CuNi2O3 (C2/m) by HSE06 -> theoretical lowest direct bandgap 3.42 eV, volumetric mass density 6.76 g/cm³
NaCa2LaS4 (I4/mmm) by HSEsol -> net magnetization 0.00 μB/atom
Cs4NiOF4 (P4/nmm) by r²SCAN+U -> net magnetization 0.00 μB/atom
GdCoGe (Pnma) by r²SCAN -> E_f -0.57 eV per atom
KCo2Te2 (Cmmm) by r²SCAN -> theoretical electronic band gap 0.49 eV
LiInSi2O6 clinopyroxene by r²SCAN -> volumetric mass density 4.03 g/cm³, energy relative to competing phases 0 meV/atom, cohesive energy Ec 5.69 eV per atom
Li5CuN2 (P6/mmm) by HSE06 -> theoretical electronic band gap 1.26 eV
Sc3Ir9B4 (R-3m) by PBE -> volumetric mass density 14.05 g/cm³, energy relative to competing phases 102 meV/atom, cohesive energy Ec 6.99 eV per atom, D(EF) 0.41 per eV per atom
TaS2 (P63/mmc), no spin by PBE -> volumetric mass density 6.01 g/cm³, cohesive energy Ec 5.82 eV per atom, D(EF) 0.81 per eV per atom; vs experiment: TaS2 (hexagonal, P63/mmc): density = 6.86 g/cm³; TaS2 (phase not stated): cohesive energy = 5.87 eV per atom
K3AlF6 (Fm-3m) by r²SCAN -> E_f -3.42 eV per atom; vs experiment: K3AlF6 (I41/a): formation enthalpy = -3330 kJ/mol (298 K, thermochemical tables)
Fe4B6O13 (I-42m) by r²SCAN+U -> E_f -2.29 eV per atom
TlBiF4 (P21/m) by G0W0 with spin-orbit coupling -> theoretical electronic band gap 5.71 eV